Comparing methods with experiment: volume

Ag2HgSI2 (Cmc21). Calculations give 32.86 Å³/atom with PBE, 31.05 Å³/atom with r2SCAN+D4, 29.87 Å³/atom with HSE06+D3, 31.74 Å³/atom with r2SCAN, 30.2 Å³/atom with PET-OMAD-S (machine-learned potential), 32.55 Å³/atom with HSE06, 30.65 Å³/atom with r2SCAN+rVV10 and 30.09 Å³/atom with PBEsol. Measurements give 30.60 Å³/atom (diffraction).

C3H7N9O (P21/c). Calculations give 9.03 Å³/atom with r2SCAN+rVV10. Experiment gives 9.92 Å³/atom (298 K, diffraction).

CuC3NH4I (P-1). Calculations give 12.36 Å³/atom with r2SCAN+D3(BJ), 12.77 Å³/atom with HSE06+D3, 12.18 Å³/atom with PET-MAD-S 1.6+D3(BJ) (machine-learned potential), 12.64 Å³/atom with rVV10 and 12.31 Å³/atom with r2SCAN+rVV10. Experiment gives 13.11 Å³/atom (293 K, diffraction).

Ag2PdO2 (Immm). Calculations give 13.64 Å³/atom with r2SCAN, 12.75 Å³/atom with LDA, 13.37 Å³/atom with WC, 13.97 Å³/atom with HSE06, 13.95 Å³/atom with PBE0, 14.27 Å³/atom with rVV10, 14.2 Å³/atom with BEEF-vdW and 14.22 Å³/atom with PBE. In the lab it is 13.56 Å³/atom (diffraction).

Sr4Bi3 (I-43d). Calculations give 34.74 Å³/atom with LDA, 37.31 Å³/atom with PET-MAD-S 1.6 (machine-learned potential), 36.1 Å³/atom with PBEsol, 36.04 Å³/atom with PET-OMAD-S (machine-learned potential), 37.56 Å³/atom with r2SCAN, 38.27 Å³/atom with PET-OMat-S (machine-learned potential), 39.27 Å³/atom with LAK and 37.98 Å³/atom with PBE. In the lab it is 36.81 Å³/atom (diffraction).

C6H12BO4N2Br (P1). Calculations give 10.17 Å³/atom with r2SCAN+rVV10. In the lab it is 10.85 Å³/atom (293 K, diffraction).

Cs2MgGe3Se8 (P212121). Calculations give 30.38 Å³/atom with vdW-DF3-opt2, 34.17 Å³/atom with PBE0, 34.26 Å³/atom with AM05, 31.01 Å³/atom with r2SCAN+D3, 34.29 Å³/atom with HSE06, 32.69 Å³/atom with r2SCAN, 34.97 Å³/atom with PBE and 30.49 Å³/atom with PBE+D3. Experiment gives 30.95 Å³/atom (293 K, diffraction).

ErAgGe (P-62m). Calculations give 20.06 Å³/atom with r2SCAN and 20.46 Å³/atom with PBE. Measurements give 20.03 Å³/atom (diffraction) and 20.01 Å³/atom (diffraction).